We ran DFT (r2SCAN) on Mo2FeCuO8 (space group C2/c, no. 15) and found that its largest atomic spin magnetic moment is 4.070 μ_B. When half-Heusler BiPtDy (-0.75% biaxial strain in the (001) plane) is calculated with DFT (PBE), the largest atomic spin magnetic moment is 4.669 μ_B, the strain energy is 1.329 meV per atom and the mean in-plane normal stress in the tension-positive convention is -1.028 GPa. When ramsdellite MnO2 (space group Pnma, no. 62) (-3% biaxial strain in the (001) plane) is calculated with PBE+U, the largest atomic spin magnetic moment is 2.825 μ_B. In experiments on unstrained MnO2 (P42/mnm), the ordered moment is 2.34 μB (for Mn). When Cu3Pd5Fe2B2 (space group F-43m, no. 216) is calculated with DFT (PBE), the largest atomic spin magnetic moment is 2.540 μ_B. When FeCu3Li4F12 (space group P-1, no. 2) is calculated with DFT (r2SCAN), the largest atomic spin magnetic moment is 4.240 μ_B. We ran hybrid DFT (HSE06) on MnNiF4 (space group Cmmm) (+2.25% biaxial strain in the (100) plane) and found that its largest atomic spin magnetic moment is 4.624 μ_B. When Mn2Na3SbO6 (space group C2/m, no. 12) is calculated with DFT (r2SCAN), the largest atomic spin magnetic moment is 4.520 μ_B. When alpha-FeSO4 (-2.4% uniaxial strain along [100]) is calculated with PBE+U, the largest atomic spin magnetic moment is 3.618 μ_B. When unstrained FeSO4 (orthorhombic, Cmcm) is measured, the ordered moment is 4.1 μB (for Fe, 4.2 K).